* MoZn4In7Sn4P15Cl (P1): r²SCANh theoretical smallest valence-to-conduction band separation at the same k-point 1.37 eV, D$_{calc}$ 4.64 g/cc, E$_{hull}$ (compound itself excluded from the hull) 125 meV per atom
* K$_{3}$Na$_{2}$In$_{4}$I$_{9}$ (Immm): r²SCAN+rVV10 theoretical smallest valence-to-conduction band separation at the same k-point 1.70 eV
* Ga3AlO6 (P-1): r2SCAN theoretical smallest valence-to-conduction band separation at the same k-point 3.53 eV [measured: Al0.5Ga1.5O3 (alloy, monoclinic beta, C2/m): band gap = 5.15 eV (film, XPS energy loss onset)]
* CaSn3Te4 (I4132): HSE06 theoretical smallest valence-to-conduction band separation at the same k-point 1.01 eV, theoretical fundamental gap including spin–orbit effects 0.90 eV
* Na3NbO4 (P2/c): HSEsol theoretical smallest valence-to-conduction band separation at the same k-point 5.73 eV, theoretical fundamental gap including spin–orbit effects 5.67 eV, D$_{calc}$ 3.97 g/cc, E$_{hull}$ (compound itself excluded from the hull) 9 meV per atom [measured: Na3NbO4 (monoclinic, C2/m): density = 3.84 g/cm³]
* KCuO (Ibca): HSE06 theoretical smallest valence-to-conduction band separation at the same k-point 3.35 eV, D$_{calc}$ 3.30 g/cc [measured: KCuO (KAgO type, I-4m2): density = 3.32 g/cm³ (X-ray density)]
* zinc-blende MgSe (F-43m): r²SCAN+rVV10 theoretical smallest valence-to-conduction band separation at the same k-point 3.31 eV [measured: band gap = 4.0 eV (zincblende)]
* NiO (P63mc): HSE06 theoretical smallest valence-to-conduction band separation at the same k-point 2.68 eV [measured: NiO (R-3m): band gap = 4.0 eV (powder, O K-edge x-ray emission and absorption)]
* Sr$_{3}$Ir$_{2}$O$_{9}$ (R-3c): HSE06 theoretical smallest valence-to-conduction band separation at the same k-point 2.24 eV
* (CH$_{4}$)$_{2}$(S$_{6}$) (P-3): HSE06 theoretical smallest valence-to-conduction band separation at the same k-point 3.54 eV
* Zn$_{2}$Ti$_{3}$O$_{8}$ (P3m1): HSE06 theoretical smallest valence-to-conduction band separation at the same k-point 4.63 eV, D$_{calc}$ 4.05 g/cc, E$_{hull}$ (compound itself excluded from the hull) 142 meV per atom [measured: ZnTi1.5O4 (alloy, spinel, Fd-3m): density = 4.52 g/cm³ (X-ray density)]
* Dy$_{11}$Y$_{5}$O$_{24}$ (P1): HSE06 (remark: 4f levels left out) theoretical smallest valence-to-conduction band separation at the same k-point 5.56 eV
* Cu2CdSiS4 (I-42m): HSE06 theoretical smallest valence-to-conduction band separation at the same k-point 2.31 eV, theoretical fundamental gap including spin–orbit effects 2.29 eV [measured: Cu2CdSiS4 (Pmn21): optical gap = 2.52 eV (at an unstated temperature, by diffuse reflectance spectroscopy); Cu2CdSiS4 (wurtz-stannite, Pmn21): band gap = 2.45 eV (300 K, indirect)]
* BaSrTeO$_{5}$ (Pnma): HSE06 theoretical smallest valence-to-conduction band separation at the same k-point 3.60 eV
* ZnTa2O6 (P42/mnm): HSE06 theoretical smallest valence-to-conduction band separation at the same k-point 4.51 eV, theoretical fundamental gap including spin–orbit effects 4.51 eV, D$_{calc}$ 8.40 g/cc, E$_{hull}$ (compound itself excluded from the hull) 5 meV per atom [measured: ZnTa2O6 (Pbcn): band gap = 4.36 eV]
* NaAu3Zr2O6 (C2/m): HSE06 theoretical smallest valence-to-conduction band separation at the same k-point 3.03 eV, theoretical fundamental gap including spin–orbit effects 2.81 eV
* WMoTeSe$_{3}$ (Pm): HSE06 theoretical smallest valence-to-conduction band separation at the same k-point 1.08 eV, theoretical fundamental gap including spin–orbit effects 0.74 eV, D$_{calc}$ 7.39 g/cc, E$_{hull}$ (compound itself excluded from the hull) 23 meV per atom
* Cs$_{2}$GeCl$_{4}$ (P2$_{1}$2$_{1}$2): HSE06 theoretical smallest valence-to-conduction band separation at the same k-point 4.76 eV, theoretical fundamental gap including spin–orbit effects 4.33 eV
* In$_{2}$TeS$_{2}$ (I4$_{1}$md): HSEsol theoretical smallest valence-to-conduction band separation at the same k-point 2.51 eV, theoretical fundamental gap including spin–orbit effects 2.38 eV, D$_{calc}$ 4.50 g/cc, E$_{hull}$ (compound itself excluded from the hull) 22 meV per atom
* monoclinic LaTaO4 (P21/c): HSE06 theoretical smallest valence-to-conduction band separation at the same k-point 5.17 eV, theoretical fundamental gap including spin–orbit effects 5.01 eV
* wurtzite AlSb (P63mc): HSE06 theoretical smallest valence-to-conduction band separation at the same k-point 1.62 eV, theoretical fundamental gap including spin–orbit effects 1.38 eV [measured: AlSb (F-43m): band gap = 1.63 eV (300 K); AlSb (cubic): smallest direct gap = 2.3 eV (4.2 K, at the Γ point)]
* Bi$_{4}$Ta$_{3}$IO$_{16}$ (P1): HSE06 theoretical smallest valence-to-conduction band separation at the same k-point 3.75 eV, theoretical fundamental gap including spin–orbit effects 3.27 eV
* SmNb$_{3}$O$_{9}$ (Pna2$_{1}$): HSE06 (remark: 4f levels left out) theoretical smallest valence-to-conduction band separation at the same k-point 3.62 eV
* TlGeCl$_{3}$ (R3m): r²SCAN+rVV10 theoretical smallest valence-to-conduction band separation at the same k-point 1.60 eV
* K$_{2}$SnMo$_{2}$O$_{8}$ (R3m): HSE06 theoretical smallest valence-to-conduction band separation at the same k-point 3.69 eV, theoretical fundamental gap including spin–orbit effects 3.61 eV, D$_{calc}$ 3.89 g/cc, E$_{hull}$ (compound itself excluded from the hull) 57 meV per atom
* PbZrO3 (P21/c): HSE06 theoretical smallest valence-to-conduction band separation at the same k-point 3.81 eV, theoretical fundamental gap including spin–orbit effects 3.67 eV
* Na$_{3}$ErI$_{6}$ (C2): HSE06 (remark: 4f levels left out) theoretical smallest valence-to-conduction band separation at the same k-point 4.46 eV, theoretical fundamental gap including spin–orbit effects 4.04 eV
* Sr$_{9}$Ti$_{6}$O$_{20}$(O$_{2}$) (P2/m): r²SCAN+U theoretical smallest valence-to-conduction band separation at the same k-point 1.93 eV
* Li$_{3}$GdI$_{6}$ (C2/m): HSE06 theoretical smallest valence-to-conduction band separation at the same k-point 3.89 eV
* Ca3MgTe4 (Cmmm): HSE06 theoretical smallest valence-to-conduction band separation at the same k-point 2.45 eV
* PbCd$_{2}$Zn$_{4}$In$_{8}$Se$_{20}$ (P1): HSE06 theoretical smallest valence-to-conduction band separation at the same k-point 1.20 eV
* W$_{2}$SbAs$_{3}$S$_{4}$ (Pc): HSE06+D3 theoretical smallest valence-to-conduction band separation at the same k-point 1.13 eV, theoretical fundamental gap including spin–orbit effects 0.86 eV, D$_{calc}$ 7.14 g/cc, E$_{hull}$ (compound itself excluded from the hull) 67 meV per atom